Task: estimate the DFT (PBEsol) result for Ge3Se2O4 (space group P1).
Answer: electron band mass 0.32 m₀

Task: estimate the MACE-MPA-0 (machine-learned potential) result for the (110) surface plane of InSb-IV (space group Cmcm) (4.3 Å film) (remark: doubtful: the cells may differ in a second way, such as a distortion that only some of them made, so their differences needn't come from the stated change).
Answer: surface energy per unit area 0.35 J m⁻²

Q: What does PBEsol+SOC give for the (001) surface plane of CoNi5 (space group P2/m) (6.0 Å film)?
A: The surface energy per unit area is 2.23 J m⁻².

Q: What does r2SCAN meta-GGA give for Co6BSiGe (space group P-6)?
A: The magnetization M is 0.80 μB/atom.

Task: estimate the DFT (PBEsol) result for N substituting for O (site 1 of 3) in SrCaAl4O8 (space group Imm2) (1 in 24).
Answer: net spin magnetic moment per cell 1 μ_B and highest spin magnetic moment among all atomic sites 0.598 μ_B

Q: What does DFT-LDA give for L10 CoPt (space group P4/mmm)?
A: The near-Fermi-level density of states (DOS, window half-width ≈ 0.4 eV) is 1.310 states/eV per atom, the spin polarization near the Fermi level is -48.24 % and the highest spin magnetic moment among all atomic sites is 1.778 μ_B.
Experiment gives it an ordered moment of 1.7 μB (for Co, on a powder).

Task: estimate the LAK result for As substituting for C in CN (space group Pnnm) (1 in 16).
Answer: net spin magnetic moment per cell 1 μ_B and highest spin magnetic moment among all atomic sites 0.223 μ_B

Q: What does GAM give for the Cd_Ag defect in Ag2GeS3 (space group Cmc21) (25% Cd)?
A: The theoretical largest eigenvalue gap in the neighborhood of the Fermi level is 1.186 eV and the theoretical HOMO-LUMO gap is 0.000 eV.
Experimentally, undoped Ag2GeS3 (Cmc21) has a band gap of 1.98 eV (optical absorption edge).

Task: estimate the HSE06 hybrid DFT result for ScPdGa (space group P-6m2).
Answer: theoretical band gap 0.00 eV

Q: What does HSE06 hybrid DFT give for the (11-20) surface plane of InAl4As4Sb (space group R3m) (4.1 Å film)?
A: The surface energy per unit area is 0.53 J m⁻².

Q: What does HSE06 hybrid DFT give for the neutral V_Sn defect in Cd2SnS2Se (space group P3m1) (24-atom cell)?
A: The theoretical HOMO-LUMO gap is 0.000 eV.

Q: What does PET-OMat-S (machine-learned potential) give for the (001) surface of Fe8Sn (space group I4/mmm) (5.3 Å film)?
A: The surface energy per unit area is 1.99 J m⁻².

Task: estimate the HSE06+D3(BJ) result for the Sb_Te defect (site 4 of 4) in TiGeTe4 (space group Cmc21) (1 in 24).
Answer: theoretical largest eigenvalue gap in the neighborhood of the Fermi level 0.292 eV and theoretical HOMO-LUMO gap 0.000 eV

Task: estimate the DFT (PBEsol) result for Co8ZnCdSi6 (space group R3).
Answer: ΔEf -0.42 eV atom⁻¹

Task: estimate the r2SCAN+D3(BJ) result for Sn3Pt2S10 (space group C2/m).
Answer: V/N 21.8 Å³ per atom

Q: What does r2SCAN+rVV10 give for the (010) surface plane of Fe3CoNi6 (space group P21/m) (8.0 Å film)?
A: The magnetization M is 1.53 μB/atom.

Task: estimate the HSE06 hybrid DFT result for the (110) surface plane of Y3ScIr4 (space group P4/mmm) (6.9 Å film).
Answer: vacuum work function 3.90 eV

Task: estimate the HSE06+D3(BJ) result for Mn2CoO6 (space group C2/m) (remark: not the ground state).
Answer: magnetization M 0.78 μB/atom

Task: estimate the DFT (PBEsol) result for a neutral Ge vacancy (next to 4 Cu and 4 Ta) in TaCuGe2 (space group P4/nmm) (32-atom cell, from the pure elements).
Answer: energy of formation 1.89 eV

Task: estimate the vdW-DF2 result for the (100) surface plane of BaIrPdIn2 (space group P4/nmm) (7.0 Å film) (remark: doubtful: it includes the strain energy of another functional's geometry).
Answer: surface energy per unit area 0.61 J m⁻²

Task: estimate the HSE06 hybrid DFT result for Y2ScAu (space group Imm2).
Answer: near-Fermi-level density of states (DOS, window half-width ≈ 0.2 eV) 0.649 states/eV per atom and mean Fermi velocity ⟨vF⟩ 3.932 10⁵ m/s

Q: What does vdW-DF-cx give for the (010) surface plane of AgGe2As3 (space group Cc) (6.1 Å film)?
A: The vacuum work function is 4.84 eV.

Task: estimate the vdW-DF-cx result for the neutral V_O defect (site 9 of 9) in YZr4O9 (space group P1) (28-atom cell, from the pure elements) (remark: doubtful: it includes the strain energy of another functional's geometry).
Answer: energy of formation 6.30 eV

Q: What does SG4 give for PtTe2 (space group P63mc)?
A: The near-Fermi-level density of states (DOS, window half-width ≈ 0.2 eV) is 0.349 states/eV per atom.

Q: What does r2SCAN meta-GGA give for Zn4Si3GeO12 (space group Cm)?
A: The average distance between Si and its 4 nearest neighbours is 1.629 Å and the average distance between Ge and its 4 nearest neighbours is 1.742 Å.

Task: estimate the r2SCAN meta-GGA result for the (11-20) surface plane of HgZn2Te3 (space group P3m1) (4.4 Å film).
Answer: IP 5.51 eV

Task: estimate the HSE06 hybrid DFT result for the neutral V_Cu defect in YCuSi (space group P4/nmm) (24-atom cell, from the pure elements) (remark: doubtful: it includes the strain energy of another functional's geometry).
Answer: energy of formation 1.14 eV

Task: estimate the r2SCAN meta-GGA result for the Co_Ir defect in YIrZn (space group Cmcm) (1 in 12).
Answer: unit cell dimension a 4.121 Å, lattice constant b 9.860 Å, c 5.533 Å, ⟨d⟩ from the doped site to its 11 NNs 2.847 Å and change in cell volume per atom -0.595 %

Q: What does DFT-LDA give for Al substituting for Ga in Ga2S3 (space group I41md) (1 in 16) (remark: doubtful: it includes the strain energy of another functional's geometry)?
A: The substitutional energy is -1.00 eV.

Q: What does vdW-DF2 give for the (010) surface of AuTe2Cl (space group Cm) (6.0 Å film) (remark: doubtful)?
A: The near-Fermi-level density of states (DOS, window half-width ≈ 0.2 eV) is 0.352 states/eV per atom.

Q: What does SOGGA11 give for the Rh_Ta defect in KTaO3 (space group Pm-3m) (1 in 8)?
A: The net spin magnetic moment per cell is 2 μ_B and the highest spin magnetic moment among all atomic sites is 0.911 μ_B.

Q: What does DFT (PBEsol) give for Zn5TeS2Se2 (space group P1)?
A: The V/N is 22.0 Å³ per atom.